Calculated properties

r²SCAN+rVV10 run on KNa2Ni2N2 [Immm, no. 71] finished: volume = 17.4 Å³/atom
DFT-r2SCAN run on Ba2Tl3Al [P3m1, no. 156] finished: volume = 33.1 Å³/atom
DFT-r2SCAN run on radium carbonate [R3m, no. 160] finished: volume = 16.3 Å³/atom
DFT-PBEsol run on Zr6PbBi [Pm-3] finished: volume = 22.1 Å³/atom
r²SCAN+rVV10 run on AgGeBSe4 [I-4, no. 82] finished: volume = 22.9 Å³/atom
rev-vdW-DF2 run on Ta2WSi6 [C222, no. 21] finished: volume = 14.2 Å³/atom
r²SCAN+rVV10 run on Cs2PdC2 [P-3m1, no. 164] finished: volume = 28.6 Å³/atom; vs experimental value: volume = 29.02 Å³/atom (diffraction)
r²SCAN+rVV10 run on BrCl6 [P622, no. 177] finished: volume = 34.2 Å³/atom